Simulation summary

Ge4Si5C5 (Cm), -2.4% uniaxial strain along [100] | r2SCAN | mean atomic volume 13.5 A^3/atom
zinc arsenide Zn3As2 (Pn-3m, cubic), at 1.5 gigapascals | PBEsol | mean atomic volume 19.5 A^3/atom [experimental value: Zn3As2 (Pn-3m) at ambient pressure: volume = 19.61 Å³/atom (diffraction)]
niobium molybdenum sulfide NbMoS4 (P-6m2, hexagonal) | rVV10 | density ρ 4.550 g/cc | avg. NN distance rNN 2.470 angstrom | lattice parameter a 3.295 angstrom | unit-cell edge length c 12.31 angstrom | ⟨d⟩ from the Mo site to its 6 NNs 2.453 angstrom
manganese indium carbide Mn3InC (Pm-3m, cubic), magnetic moments reversed on every other (111) plane | r2SCAN | net magnetic moment μ 0.00 Bohr magnetons per atom
copper scandium gallium oxide Cu2ScGaO4 (P-31m, trigonal) | PBE | formation energy per atom -1.81 eV atom⁻¹
Pb8S6SeTe (R-3m, rhombohedral), -1.5% uniaxial deformation along [0001] | PBE | mean strain normal to the load axis 0.505 %
wurtzite ZnSe (P63mc) | GW (G0W0@PBE) | calculated lowest direct bandgap 2.383 eV [experimental value: band gap = 2.8 eV (wurtzite, 0 K, direct)]
HfFe6Ga6 (Immm), +3% biaxial strain in the (001) plane, other dimensions held | LAK | net magnetic moment μ 1.10 Bohr magnetons per atom
InGa5P3As3 (Pm, monoclinic) | PBEsol | calculated band-gap energy 0.60 eV
LiZn intermetallic (Pm-3m, cubic) | PBEsol | formation energy per atom -0.11 eV atom⁻¹
TiPBr (P3m1, trigonal) | r2SCAN | calculated lowest direct bandgap 1.448 eV
GaAl2AsSb2 (Cm, monoclinic) | LDA | B0 62 GPa
Cd2SeSO8 (Amm2), +1.6% biaxial strain in the (001) plane | HSE06@PBE | calculated lowest direct bandgap 4.001 eV
AlGaP2Se8 (C2, monoclinic) | LDA (remark: doubtful: it includes the strain energy of another functional's geometry) | formation energy per atom -0.25 eV atom⁻¹
PtHgO2 (P21/c), -2% uniaxial strain along [010] | PBEsol | strain energy per atom 0.720 meV atom⁻¹ | uniaxial stress (+ tensile, − compressive) -0.723 GPa
ZrGeO4 (C2/m), on the lattice of ZrTiO4 | HSE06 | calculated lowest direct bandgap 4.770 eV
PbSiSb2 (R3m, rhombohedral) | LDA | near-Fermi-level density of states (DOS, window half-width ≈ 0.2 eV) 0.306 states/eV per atom | Fermi velocity averaged over the Fermi surface 5.052 10⁵ m/s
Sb2FeAlO6 (C2/m, monoclinic) | PBEsol | formation energy per atom -1.59 eV atom⁻¹
yttrium scandium indium nitride YScInN3 (P3m1, trigonal), biaxial ε∥ = +0.8%, (10-10) plane | PBEsol | static dielectric constant κ 48.6
La5Pb3Cl (P63/mcm) | PET-OMat-S (machine-learned potential) | formation energy per atom -0.96 eV atom⁻¹
indium gallium aluminum oxide InGa2AlO6 (Cm, monoclinic), +2% uniaxial deformation along [010] | PBEsol | lattice parameter a 12.31 angstrom | b 3.157 angstrom | unit-cell edge length c 5.911 angstrom | density ρ 5.608 g/cc | avg. NN distance rNN 1.881 angstrom | shortest O–neighbor distance in the first coordination shell 1.830 angstrom
Sr2HfPbO6 (I4/m), on the lattice of Sr2HfSnO6 | PBE | avg. NN distance rNN 2.158 angstrom | ⟨d⟩ from the Pb site to its 6 NNs 2.144 angstrom
paraelectric LiNbO3, +3% [1-100] uniaxial strain, lateral dimensions fixed | optB88-vdW (remark: doubtful) | directionally averaged hole effective mass (harmonic mean) 1.862 m₀
ScSbSe2Te, atomically thin sheet, biaxial strain ε∥ = +1% | HSEsol | calculated lowest direct bandgap 1.701 eV
lead strontium zirconium oxide PbSrZr2O6 (Cmmm, orthorhombic) | WC | formation energy per atom -3.14 eV atom⁻¹
TiTa7 (P2/m) | EAM (force field) | mean atomic volume 18.0 A^3/atom
manganese iron chloride MnFeCl4, atomically thin sheet | HSE06 | net magnetic moment μ 1.50 Bohr magnetons per atom
scandium oxide Sc2O3 (C2/m, monoclinic), -1.2% uniaxial deformation along [001] | r2SCAN | conduction-band effective mass 2.80 m₀
CdGePSb (R3m) | rev-vdW-DF2 | mean atomic volume 28.5 A^3/atom
NaZnCO3F (P-6m2) | LDA | conduction-band effective mass 0.43 m₀
YFe2 (P63/mmc), +2.25% biaxial strain in the (0001) plane | SevenNet-l3i5 (machine-learned potential) | strain energy per atom 6.829 meV atom⁻¹ | average in-plane stress (σxx + σyy)/2 (tensile > 0) 3.015 GPa
indium aluminum nitride InAlN2 (P4/mmm, tetragonal) | r2SCAN | mean atomic volume 10.7 A^3/atom